First-principles data

Q: What does PBEsol give for delafossite CoPdO$_2$ ((10$\bar{1}$0) biaxial strain, ε = -0.8%)?
A: The electronic DOS in a window of about ±0.2 eV centered on the Fermi energy is 0.152 states/eV per atom, the ⟨v$_F$⟩ is 5.598 10⁵ m/s, the E$_{strain}$ is 1.963 meV per atom and the average in-plane stress (tensile positive) is -3.914 GPa.

Task: estimate the HSE06 result for Sn$_2$PtBa in #166.
Answer: electronic DOS in a window of about ±0.2 eV centered on the Fermi energy 0.311 states/eV per atom and ⟨v$_F$⟩ 7.948 10⁵ m/s

Task: estimate the r2SCAN result for In$_3$Pd$_2$ in #164 ((0001) biaxial strain, ε = -2.4%).
Answer: electronic DOS in a window of about ±0.2 eV centered on the Fermi energy 0.255 states/eV per atom

Task: estimate the OFR2 result for Heusler SnRu$_2$Mn (remark: not the ground state).
Answer: electronic DOS in a window of about ±0.2 eV centered on the Fermi energy 0.762 states/eV per atom, ⟨v$_F$⟩ 2.780 10⁵ m/s, spin polarization near the Fermi level 89.09 % and maximum local spin moment 3.184 Bohr magnetons
Experiment gives it an ordered moment of 3.4 μB (for Mn, 15 K, neutron powder diffraction).

Task: estimate the rMGGAC result for CuAl2-type iron digermanide (pressure: 6 GPa).
Answer: electronic DOS in a window of about ±0.2 eV centered on the Fermi energy 0.365 states/eV per atom, spin polarization near the Fermi level -8.43 % and maximum local spin moment 1.892 Bohr magnetons
Experiment gives FeGe2 (I4/mcm) at ambient pressure an ordered moment of 1 μB (for Fe, 4.2 K, approximate).

Q: What does HSE06 give for Rh$_2$MoTi$_3$ in #123 (at the lattice parameters of Ti$_3$MoCu$_2$)?
A: The electronic DOS in a window of about ±0.2 eV centered on the Fermi energy is 0.468 states/eV per atom.

Task: estimate the LDA result for ScTiP2 in I41/amd (on the lattice of ScHfP2).
Answer: electronic DOS in a window of about ±0.2 eV centered on the Fermi energy 0.504 states/eV per atom

Task: estimate the optPBE-vdW result for WZrSi2 in P21/m (on the lattice of WTiSi2).
Answer: electronic DOS in a window of about ±0.2 eV centered on the Fermi energy 0.396 states/eV per atom

Task: estimate the r2SCAN result for SnTi$_3$ in #221 ((001) biaxial strain, ε = +0.8%).
Answer: electronic DOS in a window of about ±0.2 eV centered on the Fermi energy 1.263 states/eV per atom, ⟨v$_F$⟩ 2.119 10⁵ m/s, E$_{strain}$ 0.772 meV per atom and average in-plane stress (tensile positive) 0.691 GPa

Task: estimate the HSE06 result for SnNi$_2$Sb in #187 ((0001) biaxial strain, ε = +2.4%).
Answer: electronic DOS in a window of about ±0.2 eV centered on the Fermi energy 0.372 states/eV per atom and ⟨v$_F$⟩ 8.745 10⁵ m/s

Task: estimate the HSE06 result for AuAg$_2$SbTe$_4$ in #121.
Answer: electronic DOS in a window of about ±0.2 eV centered on the Fermi energy 0.060 states/eV per atom

Task: estimate the HSE06 result for orthorhombic Co4HfTiSi4 in Cmmm.
Answer: electronic DOS in a window of about ±0.2 eV centered on the Fermi energy 0.317 states/eV per atom

Q: What does WC give for ZrHf$_2$N in #65 (uniaxial strain ε = -1.2% along [010])?
A: The electronic DOS in a window of about ±0.2 eV centered on the Fermi energy is 0.440 states/eV per atom and the ⟨v$_F$⟩ is 3.980 10⁵ m/s.

Q: What does rMS-RPBEl give for BiCa$_2$Sb$_2$ in #71 ((100) biaxial strain, ε = +2.4%)?
A: The electronic DOS in a window of about ±0.2 eV centered on the Fermi energy is 0.426 states/eV per atom, the E$_{strain}$ is 6.153 meV per atom and the average in-plane stress (tensile positive) is 1.230 GPa.

Task: estimate the AM05 result for ZnSnSb$_2$ (zinc tin antimonide) in #160.
Answer: electronic DOS in a window of about ±0.2 eV centered on the Fermi energy 0.132 states/eV per atom

Q: What does MS2 give for CuNb in #123?
A: The electronic DOS in a window of about ±0.2 eV centered on the Fermi energy is 0.837 states/eV per atom and the ⟨v$_F$⟩ is 5.297 10⁵ m/s.